## Al3PAs2 (space group P3m1, trigonal)
DFT-PBEsol results
cell volume per atom: 22 Å^3/atom

## PbTiCSn (space group Pmm2, orthorhombic), P = 3 GPa
PBE+D3(BJ) results
cell volume per atom: 21 Å^3/atom

## MoCrO5S (space group Pm, monoclinic), (001)-plane biaxial strain: -0.5%
PBE+D3(BJ) results
cell volume per atom: 17 Å^3/atom

## WMo3Se2Te6 (space group P3m1, trigonal), -1.5% strain applied along the [0001] axis
rVV10 results
cell volume per atom: 25 Å^3/atom

## rock-salt lead monoselenide (space group Fm-3m, cubic)
DFT-PBEsol results
cell volume per atom: 28 Å^3/atom
lab value: volume 28.71 Å³/atom (diffraction)

## carborundum (SiC) (space group R-3m, rhombohedral)
PBE+D3 results
cell volume per atom: 11 Å^3/atom
lab value: SiC (27-layer polytype, R3m): volume 10.34 Å³/atom (diffraction)

## stannite CuZn2InSe4, P = 0.5 GPa
MACE-MPA-0+D3(BJ) (machine-learned potential) results
cell volume per atom: 23 Å^3/atom

## titanium(IV) oxide(B)
DFT-PBE results
cell volume per atom: 12 Å^3/atom
lab value: TiO2 (P42/mnm): volume 10.38 Å³/atom (diffraction)